{"formula": "AuScSTe", "sg": "R3m, No. 160", "xc": "DFT (PBE)", "remark": "doubtful", "density of states within about 0.2 eV of the Fermi level [states/eV per atom]": 0.046}
{"formula": "TaTiS₂Te₂", "sg": "P6̄m2, No. 187", "xc": "DFT-LDA", "density of states within about 0.2 eV of the Fermi level [states/eV per atom]": 0.759}
{"formula": "Rb₄AsF", "sg": "R3̄m, No. 166", "xc": "DFT (PBEsol)", "remark": "doubtful", "density of states within about 0.2 eV of the Fermi level [states/eV per atom]": 0.038}
{"formula": "Re2S3Se", "case": "sheet", "xc": "revPBE", "density of states within about 0.2 eV of the Fermi level [states/eV per atom]": 0.283}
{"formula": "Ca₂TiNiO₆", "sg": "P4/mmm, No. 123", "xc": "DFT (PBEsol)", "remark": "doubtful", "density of states within about 0.2 eV of the Fermi level [states/eV per atom]": 0.391}
{"formula": "CrSi₂ (chromium disilicide)", "sg": "I4/mmm, No. 139", "xc": "DFT (PBEsol)", "remark": "doubtful", "density of states within about 0.2 eV of the Fermi level [states/eV per atom]": 0.104}
{"formula": "Mn₆AgZnN₂", "sg": "P4/mmm, No. 123", "xc": "DFT-LDA", "density of states within about 0.2 eV of the Fermi level [states/eV per atom]": 1.010, "spin polarisation near the Fermi level [%]": -14.80, "largest spin moment on one atom [μB]": 2.681}
{"formula": "CdI2-type palladium ditelluride", "case": "+2% equibiaxial strain in (0001), other strain components zero", "xc": "r2SCAN meta-GGA", "density of states within about 0.2 eV of the Fermi level [states/eV per atom]": 0.471}
{"formula": "MnCoPtNi", "sg": "Pmmm, No. 47", "xc": "rev-vdW-DF2", "density of states within about 0.2 eV of the Fermi level [states/eV per atom]": 1.125, "spin polarisation near the Fermi level [%]": 33.87, "largest spin moment on one atom [μB]": 2.831}
{"formula": "RhCuAl2", "sg": "P4/mmm", "case": "+1% biaxial strain in the (001) plane", "xc": "DFT (PBE)", "density of states within about 0.2 eV of the Fermi level [states/eV per atom]": 0.336, "mean Fermi velocity [10⁵ m/s]": 6.509, "energy relative to the unstrained cell [meV/atom]": 1.362, "mean in-plane stress, positive in tension [GPa]": 1.594}
{"formula": "LiAlPCl", "sg": "P6₃mc, No. 186", "xc": "DFT (PBE)", "density of states within about 0.2 eV of the Fermi level [states/eV per atom]": 0.407}
{"formula": "ZrTi3Si4", "sg": "Pm", "case": "+0.75% shear strain between [001] and [010]", "xc": "rSCAN", "density of states within about 0.2 eV of the Fermi level [states/eV per atom]": 0.285}
{"formula": "Ni₂MnIn", "sg": "Fm3̄m, No. 225", "case": "-1.6% (001) biaxial strain", "xc": "DFT (PBEsol)", "density of states within about 0.2 eV of the Fermi level [states/eV per atom]": 0.708, "mean Fermi velocity [10⁵ m/s]": 4.394, "spin polarisation near the Fermi level [%]": -35.49, "largest spin moment on one atom [μB]": 3.528, "lab value": "unstrained Ni2MnIn (Fm-3m): ordered moment = 3.7 μB (for Mn, 15 K, XMCD)"}
{"formula": "Cu₂SBr₂", "sg": "Pmmm, No. 47", "xc": "rev-vdW-DF2", "density of states within about 0.2 eV of the Fermi level [states/eV per atom]": 0.954}
{"formula": "CuZn₃Sn₂", "sg": "Pmm2, No. 25", "case": "+1% (100) biaxial strain", "xc": "DFT (PBEsol)", "density of states within about 0.2 eV of the Fermi level [states/eV per atom]": 0.310, "mean in-plane stress, positive in tension [GPa]": 1.342}
{"formula": "La3Tl", "sg": "Pm-3m", "case": "+2.4% biaxial strain in the (001) plane", "xc": "DFT-LDA", "density of states within about 0.2 eV of the Fermi level [states/eV per atom]": 1.429, "mean Fermi velocity [10⁵ m/s]": 2.589}
{"formula": "RuVO₄", "sg": "Cmmm, No. 65", "case": "at 5 GPa", "xc": "DFT (PBE)", "density of states within about 0.2 eV of the Fermi level [states/eV per atom]": 0.619}
{"formula": "rock-salt lanthanum monoarsenide", "case": "-1.5% equibiaxial strain in (110), other strain components zero", "xc": "PBE+D4", "remark": "doubtful", "density of states within about 0.2 eV of the Fermi level [states/eV per atom]": 0.121}
{"formula": "ilmenite TiFeO₃", "xc": "r2SCAN meta-GGA", "density of states within about 0.2 eV of the Fermi level [states/eV per atom]": 0.183, "spin polarisation near the Fermi level [%]": -100, "largest spin moment on one atom [μB]": 3.704, "lab value": "ordered moment = 4 μB (ilmenite, for Fe)"}
{"formula": "Al (aluminium)", "sg": "I4̄3d, No. 220", "xc": "r2SCAN meta-GGA", "remark": "doubtful", "density of states within about 0.2 eV of the Fermi level [states/eV per atom]": 0.372}
{"formula": "bcc wolfram", "xc": "TPSS", "density of states within about 0.2 eV of the Fermi level [states/eV per atom]": 0.459, "mean Fermi velocity [10⁵ m/s]": 7.906}
{"formula": "PtSeTe", "sg": "P3m1, No. 156", "case": "+2% axial strain along [11̄00] at fixed cross-section", "xc": "r²SCAN+D3(BJ)", "density of states within about 0.2 eV of the Fermi level [states/eV per atom]": 0.288, "mean Fermi velocity [10⁵ m/s]": 4.944, "energy relative to the unstrained cell [meV/atom]": 4.730, "uniaxial stress, positive in tension [GPa]": 3.348}
{"formula": "TiNbO₄", "sg": "Cmmm, No. 65", "xc": "DFT (PBEsol)", "density of states within about 0.2 eV of the Fermi level [states/eV per atom]": 0.564}
{"formula": "Pt₃Cd₃Ga₂", "sg": "Pmm2, No. 25", "case": "uniaxially strained by +1.6% along [001]", "xc": "DFT (PBE)", "density of states within about 0.2 eV of the Fermi level [states/eV per atom]": 0.330, "energy relative to the unstrained cell [meV/atom]": 0.697, "uniaxial stress, positive in tension [GPa]": 0.832}
{"formula": "fcc copper", "xc": "r2SCAN meta-GGA", "density of states within about 0.2 eV of the Fermi level [states/eV per atom]": 0.283, "mean Fermi velocity [10⁵ m/s]": 11.53, "shear modulus (Hill average) [GPa]": 57.47, "Young's modulus (Hill average) [GPa]": 154.4, "elastic constant C11 [GPa]": 201.6, "elastic constant C12 [GPa]": 145.2, "lab value": "shear modulus = 48 GPa (fcc), Young's modulus = 117 GPa (bulk material), C11 = 170.2 GPa (single crystal), C12 = 121.4 GPa (cubic, single crystal, 298 K)"}
{"formula": "NbWS4", "sg": "P-6m2", "xc": "DFT-LDA", "density of states within about 0.2 eV of the Fermi level [states/eV per atom]": 0.423}
{"formula": "La₂CoZrO₆", "sg": "P4/mmm, No. 123", "xc": "DFT (PBE)", "density of states within about 0.2 eV of the Fermi level [states/eV per atom]": 0.110, "spin polarisation near the Fermi level [%]": 36.40, "largest spin moment on one atom [μB]": 0.936}
{"formula": "BaYAgCuO₅", "sg": "P4mm, No. 99", "xc": "DFT (PBE)", "remark": "doubtful", "density of states within about 0.2 eV of the Fermi level [states/eV per atom]": 0.441}
{"formula": "TaNbC₂", "sg": "P3m1, No. 156", "case": "same cell size and shape as TaNbN₂", "xc": "r²SCAN+SOC", "density of states within about 0.2 eV of the Fermi level [states/eV per atom]": 0.621, "mean Fermi velocity [10⁵ m/s]": 4.095}
{"formula": "Zr2In3Al3", "sg": "P-4m2", "case": "-1.5% uniaxial strain along [001]", "xc": "DFT (PBE)", "density of states within about 0.2 eV of the Fermi level [states/eV per atom]": 0.513, "energy relative to the unstrained cell [meV/atom]": 1.152, "uniaxial stress, positive in tension [GPa]": -1.152}
{"formula": "Na2NCl", "sg": "P-6m2", "xc": "DFT-LDA", "density of states within about 0.2 eV of the Fermi level [states/eV per atom]": 0.283}
{"formula": "rock-salt zirconium(III) nitride", "sg": "Fm3̄m, No. 225", "case": "+2% (001) biaxial strain", "xc": "RPBE", "density of states within about 0.2 eV of the Fermi level [states/eV per atom]": 0.355, "mean Fermi velocity [10⁵ m/s]": 9.526, "energy relative to the unstrained cell [meV/atom]": 16.14, "mean in-plane stress, positive in tension [GPa]": 9.995}